PBEsol with ACBN0's U's gives half-Heusler LiZnP (using the r²SCAN-relaxed structure) a theoretical band gap of 2.05 eV. In the lab, it shows a band gap of 2.04 eV (direct).
B3LYP predicts that FeGa3 (P42/mnm, #136) has a lattice constant a of 6.268 Å and a lattice constant c of 6.615 Å. In experiments on it, a = 6.265, c = 6.559 Å (295 K, X-ray powder diffraction).
GGA-PBE predicts that MnGeP2 (I-42d) has an energy of formation of -0.09 eV per atom.
MS2 gives ErSi (Cmcm, #63) an energy of formation of -0.78 eV per atom.
revPBE+D3 gives YCl3 (C2/m, #12) a lattice constant a of 6.829 Å, a lattice constant b of 11.789 Å, a lattice constant c of 6.303 Å and a cell angle β of 111.17 degrees. In experiments on it, a = 6.92, b = 11.94, c = 6.44 Å (diffraction, on the paper's own axes).
rev-vdW-DF2 predicts that 2-MnP4 (P-1, #2) has a spin moment of Mn of 0.00 μB.
rVV10 gives CeSn3 (Pm-3m, #221) (remark: in its own antiferromagnetic order) a net moment of 0.00 μB per atom.
r2SCAN+D4 predicts that Ca2Mg5Si8O22(OH)2 (C2/m) has a volume of 10.9 Å³ per atom. When it is measured, the volume is 11.04 Å³/atom (diffraction).